Simulation summary

MACE-MPA-0 (machine-learned potential) gives MnFePdNi$_3$Pt$_2$ in Amm2, orthorhombic a G$_H$ of 88.97 GPa, an E$_{VRH}$ of 232.1 GPa, an ω$_{max}$(Γ) of the simulation cell of 238.1 cm^-1 and a mixing energy relative to MnFePdNi$_5$ and MnFePdPt$_5$ in the Amm2 structure of -35.78 meV/atom.
PET-OMat-S+D3(BJ) (machine-learned potential) predicts that ordered Sb$_2$Se$_{1.5}$Te$_{1.5}$ in Pm, monoclinic has a G$_H$ of 11.16 GPa, an E$_{VRH}$ of 29.48 GPa and a polycrystalline Poisson's ratio ν (Hill average) of 0.321.
PET-MAD-S 1.6 (machine-learned potential) gives ZrInN$_2$ in P4/mmm, tetragonal a G$_H$ of 114.9 GPa, an E$_{VRH}$ of 290.9 GPa, a mixing energy relative to InN and ZrN in the Fm$\bar{3}$m structure of 136.2 meV/atom, a polycrystalline Poisson's ratio ν (Hill average) of 0.266, a polycrystalline P-wave velocity of 6.798 km/s and a transverse elastic wave velocity in the polycrystal of 3.837 km/s.
MACE-MPA-0 (machine-learned potential) gives Co4HfZrGe4 in Cmmm a G$_H$ of 67.54 GPa, an E$_{VRH}$ of 179.4 GPa, an ω$_{max}$(Γ) of the simulation cell of 323.9 cm^-1, a polycrystalline Poisson's ratio ν (Hill average) of 0.328, a polycrystalline P-wave velocity of 5.401 km/s and a transverse elastic wave velocity in the polycrystal of 2.733 km/s.
When AlN (P63mc) is measured, the shear modulus is 128 GPa (isotropic average), the Young's modulus is 308 GPa (298 K), the C11 is 410 GPa (wurtzite, 300 K), the C12 is 148.5 GPa (single crystal, ultrasonic pulse-echo), the C13 is 99 GPa (wurtzite, 298 K) and the C33 is 388.5 GPa (single crystal, 300 K). MACE-MPA-0 (machine-learned potential) predicts that wurtzite AlN has a G$_H$ of 107.5 GPa, an E$_{VRH}$ of 267.8 GPa, an elastic tensor component C$_{11}$ of 360.7 GPa, an elastic tensor component C$_{12}$ of 133.0 GPa, an elastic tensor component C$_{13}$ of 90.20 GPa and an elastic tensor component C$_{33}$ of 262.6 GPa.
PET-OMat-S+D3(BJ) (machine-learned potential) gives ordered Hg$_{0.8}$Zn$_{0.2}$Te in Imm2, orthorhombic a G$_H$ of 14.11 GPa, an E$_{VRH}$ of 37.89 GPa, a polycrystalline Poisson's ratio ν (Hill average) of 0.343, a polycrystalline P-wave velocity of 2.819 km/s, a transverse elastic wave velocity in the polycrystal of 1.378 km/s and an elastic Debye temperature θ$_D$ of 142.7 K.
PET-OMat-S (machine-learned potential) gives Y2Pt2BiSb in R3m a G$_H$ of 46.62 GPa, an E$_{VRH}$ of 120.0 GPa, an elastic tensor component C$_{11}$ of 157.7 GPa, an elastic tensor component C$_{12}$ of 63.33 GPa, an elastic tensor component C$_{13}$ of 61.00 GPa and an elastic tensor component C$_{33}$ of 159.5 GPa.
EAM (force field) predicts that TaW$_6$ in C2/m, monoclinic has a G$_H$ of 141.8 GPa and an E$_{VRH}$ of 365.6 GPa.
PET-OMat-S (machine-learned potential) predicts that ordered PtGe$_{0.5}$Si$_{0.5}$ in P2$_1$/m, monoclinic has a G$_H$ of 50.19 GPa and an E$_{VRH}$ of 135.8 GPa.
MACE-MPA-0 (machine-learned potential) gives Si$_5$C$_3$Ge$_2$ in I$\bar{4}$m2, tetragonal (remark: doubtful: it relaxed to a cell whose proportions differ from the given one's by over 8%) a G$_H$ of 55.93 GPa, an E$_{VRH}$ of 147.0 GPa, an elastic tensor component C$_{11}$ of 207.2 GPa, an elastic tensor component C$_{12}$ of 72.12 GPa, an elastic tensor component C$_{13}$ of 105.7 GPa and an elastic tensor component C$_{33}$ of 210.2 GPa.
Experimentally, Pd (Fm-3m) has a shear modulus of 43 GPa (polycrystal), a Young's modulus of 121 GPa (fcc, 293 K, dynamic), a C11 of 227 GPa (cubic, single crystal, 298 K, adiabatic), a C12 of 177.1 GPa (single crystal, 293 K, ultrasonic), a C44 of 71.7 GPa (single crystal, 300 K, adiabatic) and a Poisson's ratio of 0.39 (fcc, 298 K, annealed). EAM (force field) gives fcc Pd a G$_H$ of 49.38 GPa, an E$_{VRH}$ of 136.6 GPa, an elastic tensor component C$_{11}$ of 232.8 GPa, an elastic tensor component C$_{12}$ of 175.7 GPa, an elastic tensor component C$_{44}$ of 71.30 GPa and a polycrystalline Poisson's ratio ν (Hill average) of 0.383.
PET-OMat-S (machine-learned potential) predicts that MgZnHf$_4$N$_6$I$_2$ in I4/mmm, tetragonal has a G$_H$ of 57.16 GPa, an E$_{VRH}$ of 146.6 GPa, an ω$_{max}$(Γ) of the simulation cell of 690.0 cm^-1, a mixing energy relative to MgHf$_2$N$_3$I and ZnHf$_2$N$_3$I in the P4/mmm structure of -1.476 meV/atom, a polycrystalline Poisson's ratio ν (Hill average) of 0.282 and a polycrystalline P-wave velocity of 4.593 km/s.
Stillinger-Weber (force field) gives Cd$_3$ZnTe$_2$S$_2$ in Cmm2, orthorhombic a G$_H$ of 27.82 GPa, an E$_{VRH}$ of 71.77 GPa, an ω$_{max}$(Γ) of the simulation cell of 393.2 cm^-1, a mixing energy relative to Cd$_3$ZnTe$_4$ and Cd$_3$ZnS$_4$ in the P$\bar{4}$3m structure of 36.31 meV/atom, a polycrystalline Poisson's ratio ν (Hill average) of 0.290 and a polycrystalline P-wave velocity of 4.173 km/s.
MACE-MPA-0+D3(BJ) (machine-learned potential) gives MgZnAl$_4$O$_8$ in F$\bar{4}$3m, cubic a G$_H$ of 101.4 GPa, an E$_{VRH}$ of 261.0 GPa, an ω$_{max}$(Γ) of the simulation cell of 745.5 cm^-1, a mixing energy relative to MgAl$_2$O$_4$ and ZnAl$_2$O$_4$ in the Fd$\bar{3}$m structure of -3.360 meV/atom, a polycrystalline Poisson's ratio ν (Hill average) of 0.287 and a polycrystalline P-wave velocity of 9.156 km/s.
Stillinger-Weber (force field) predicts that Zn3CdSSeTe2 in Pmm2 has a G$_H$ of 30.14 GPa, an E$_{VRH}$ of 78.84 GPa, an ω$_{max}$(Γ) of the simulation cell of 408.6 cm^-1, a mixing energy relative to Cd$_4$SSeTe$_2$ and Zn$_4$SSeTe$_2$ in the Pmm2 structure of 10.75 meV/atom, a polycrystalline Poisson's ratio ν (Hill average) of 0.308 and a polycrystalline P-wave velocity of 4.494 km/s.
PET-OMat-S (machine-learned potential) gives AgCu$_2$Sn in Pmm2, orthorhombic a G$_H$ of 24.73 GPa and an E$_{VRH}$ of 67.99 GPa.
PET-OMAD-S (machine-learned potential) predicts that Ti4HgPbC2 in P-6m2 has a G$_H$ of 73.93 GPa, an E$_{VRH}$ of 186.0 GPa, an elastic tensor component C$_{11}$ of 256.7 GPa, an elastic tensor component C$_{12}$ of 83.40 GPa, an elastic tensor component C$_{13}$ of 65.54 GPa and an elastic tensor component C$_{33}$ of 216.9 GPa.
MACE-MPA-0 (machine-learned potential) predicts that HfZrSiGeO$_8$ in I$\bar{4}$m2, tetragonal has a G$_H$ of 86.21 GPa, an E$_{VRH}$ of 226.2 GPa, an elastic tensor component C$_{11}$ of 348.4 GPa, an elastic tensor component C$_{12}$ of 72.74 GPa, an elastic tensor component C$_{13}$ of 140.8 GPa and an elastic tensor component C$_{33}$ of 432.0 GPa.
DFT-PBEsol predicts that ordered Sc$_{0.75}$Al$_{0.25}$N in Pm$\bar{3}$m, cubic has a G$_H$ of 169.1 GPa, an E$_{VRH}$ of 402.9 GPa, a mixing energy relative to ScN and AlN in the Fm$\bar{3}$m structure of 125.9 meV/atom, a polycrystalline Poisson's ratio ν (Hill average) of 0.192, a polycrystalline P-wave velocity of 10.20 km/s and a transverse elastic wave velocity in the polycrystal of 6.298 km/s.
DFT-PBE gives Cd3ZnS4 in Pmm2 a G$_H$ of 20.31 GPa and an E$_{VRH}$ of 54.42 GPa.
PET-OMat-S (machine-learned potential) gives ZrNbB$_4$ in Immm, orthorhombic a G$_H$ of 218.8 GPa, an E$_{VRH}$ of 508.0 GPa, an ω$_{max}$(Γ) of the simulation cell of 773.0 cm^-1, a mixing energy relative to ZrB$_2$ and NbB$_2$ in the P6/mmm structure of -19.39 meV/atom, a polycrystalline Poisson's ratio ν (Hill average) of 0.161 and a polycrystalline P-wave velocity of 9.180 km/s.
PET-OMat-S (machine-learned potential) gives LaSnPb$_2$ in P4/mmm, tetragonal a G$_H$ of 18.23 GPa, an E$_{VRH}$ of 48.39 GPa, an ω$_{max}$(Γ) of the simulation cell of 114.1 cm^-1, a mixing energy relative to LaPb$_3$ and LaSn$_3$ in the Pm$\bar{3}$m structure of 8.297 meV/atom, a polycrystalline Poisson's ratio ν (Hill average) of 0.327 and a polycrystalline P-wave velocity of 2.758 km/s.
SevenNet-l3i5 (machine-learned potential) predicts that MgCd3O4 in Pm-3m has a G$_H$ of 49.95 GPa, an E$_{VRH}$ of 132.8 GPa, a polycrystalline Poisson's ratio ν (Hill average) of 0.330, a polycrystalline P-wave velocity of 5.362 km/s, a transverse elastic wave velocity in the polycrystal of 2.703 km/s and an elastic Debye temperature θ$_D$ of 384.5 K.
SevenNet-l3i5 (machine-learned potential) predicts that Ge$_2$Sn$_3$SiN$_8$ in C2, monoclinic has a G$_H$ of 58.94 GPa, an E$_{VRH}$ of 155.9 GPa, an ω$_{max}$(Γ) of the simulation cell of 784.6 cm^-1, a polycrystalline Poisson's ratio ν (Hill average) of 0.323, a hardness (Vickers, empirical estimate) of 8.900 GPa and a polycrystalline P-wave velocity of 6.263 km/s.